Task: estimate the vdW-DF-cx result for AlBr3 in P21/c, #14.
Answer: V/N 33 A^3/atom
In the lab, it shows a volume of 33.86 Å³/atom (diffraction).

Task: estimate the r2SCAN+rVV10 result for TeI4 in I41/amd.
Answer: V/N 42 A^3/atom